Within r2SCAN0, 1T-NiTe2 (space group P-3m1) is found to have a volume per atom of 23.7 Å³/atom. In the lab, NiTe2 (P-3m1) shows a volume of 22.94 Å³/atom (diffraction).

Within r2SCAN0, Ca12Al14O33 (space group I-4) (remark: the highest polar mode's) is found to have a transverse optical phonon frequency at the Γ point of 956 1/cm.

Within vdW-DF3-opt2, rock-salt RbI (space group Fm-3m) is found to have a longitudinal sound velocity of 2.35 km s⁻¹, a transverse speed of sound of 1.27 km s⁻¹ and a ΘD of 105 K. In experiments on RbI (Fm-3m), the longitudinal speed of sound is 2.24 km/s (B1, polycrystal), the transverse speed of sound is 1.16 km/s (B1, polycrystal) and the Debye temperature is 108 K (from elastic constants, ultrasonic elastic constants at low temperature).

Within HSE, beta-Bi2Mo2O9 (remark: of the electrons alone, at long wavelengths) is found to have a refractive index n of 2.12 and a Δn of 0.0322.

Within r²SCAN, rock salt CaTe is found to have a unit-cell edge length a of 6.387 Å. Measurements on CaTe (Fm-3m) find a = 6.34 Å (rock-salt, 298 K).

Na2In2SiS6 (space group Cc) was studied in r²SCAN, where its cohesive energy per atom equals 3.70 eV/atom.

KIO4 (space group I41/a) was studied in r²SCAN, where its unit-cell edge length a equals 5.745 Å and its lattice parameter c equals 12.479 Å. As measured, it has a = 5.734, c = 12.655 Å (tetragonal).

Within r2SCAN+D3, wulfenite (PbMoO4) (remark: D3 may have made this false) is found to have a theoretical direct gap Eg^dir of 3.06 eV.

fergusonite LaNbO4 (space group C2/c) was studied in r2SCANh, where its unit-cell edge length a equals 7.376 Å, its lattice constant b equals 11.535 Å, its lattice parameter c equals 5.223 Å and its β equals 131.36 deg. Experimentally, it has a = 7.358, b = 11.538, c = 5.213 Å (single crystal, single-crystal X-ray diffraction, on the paper's own axes).

Within HSEsol, AlB2-type NbB2 (space group P6/mmm) is found to have a volume per atom of 9.0 Å³/atom.

B1 LiCl was studied in r2SCAN+rVV10, where its enthalpy of formation equals -2.13 eV/atom. When LiCl (Fm-3m) is measured, the formation enthalpy is -96 kcal/mol, or -2.08 eV/atom (NaCl structure, 298 K).

Within HSE06+D3, B2 LuIr (space group Pm-3m) is found to have an enthalpy of formation of -1.06 eV/atom. Experiment gives it a formation enthalpy of -171 kJ/mol (298 K, high temperature calorimetry).

NaI (space group Fm-3m) was studied in r2SCAN+rVV10 (remark: without LO-TO splitting), where its highest phonon wavenumber at q = 0 (without LO–TO splitting) equals 126 1/cm. As measured, NaI (Fm-3m) has a highest zone-centre phonon of 115 cm⁻¹ (film, far-infrared transmission).

Within B3LYP, shcherbinaite (V2O5) is found to have a theoretical VBM–CBM gap of 3.95 eV. Experiment gives it an optical gap of 2.31 eV (powder, diffuse reflectance).

Within LAK, D03 Fe3Ga (space group Fm-3m) is found to have a volume per atom of 13.1 Å³/atom. Experiment gives Fe3Ga (Pm-3m) a volume of 12.45 Å³/atom (diffraction).

Within r²SCAN, HgF (space group I4/mmm) is found to have an enthalpy of formation of -1.36 eV/atom. In the lab, HgF (I4/mmm) shows a formation enthalpy of -485.3 kJ/mol for Hg2F2, or -1.257 eV/atom (tetragonal, 298 K).

Within RPBE, Li2GeO3 (space group Cmc2_1) (remark: the highest polar mode's) is found to have a transverse optical phonon frequency at the Γ point of 750 1/cm.

Within r2SCAN0, V6O13 (space group C2/m) is found to have a magnetic moment per atom of 0.21 μB per atom.

Within r2SCAN0, Na6Si3OS8 (space group P2_1/c) is found to have a unit-cell edge length a of 6.784 Å, a lattice constant b of 14.287 Å, a lattice parameter c of 17.446 Å and a β of 112.15 deg.

Within HSEsol, euclase (BeAlSiO4(OH)) is found to have an incompressibility of 160 GPa. In the lab, it shows a bulk modulus of 159 GPa (euclase, single crystal, isothermal, pressure derivative assumed 4, static compression).

Within HSEsol, chalcopyrite CdSnP2 (space group I-42d) is found to have a unit-cell edge length a of 5.874 Å and a lattice parameter c of 11.490 Å. Experimentally, it has a = 5.9, c = 11.518 Å (chalcopyrite, 298 K).

Mn3Sn (space group P6_3/mmc) was studied in vdW-DF3-opt2, where its longitudinal sound velocity equals 4.85 km s⁻¹, its transverse speed of sound equals 2.53 km s⁻¹ and its ΘD equals 346 K.

Within BLYP, β-ThSi2 is found to have an enthalpy of formation of -0.39 eV/atom. In the lab, it shows a formation enthalpy of -174.1 kJ/mol (hexagonal, 298 K).

B2 HfRu was studied in revPBE+D3, where its enthalpy of formation equals -0.77 eV/atom. When it is measured, the formation enthalpy is -183.6 kJ/mol (calorimetry).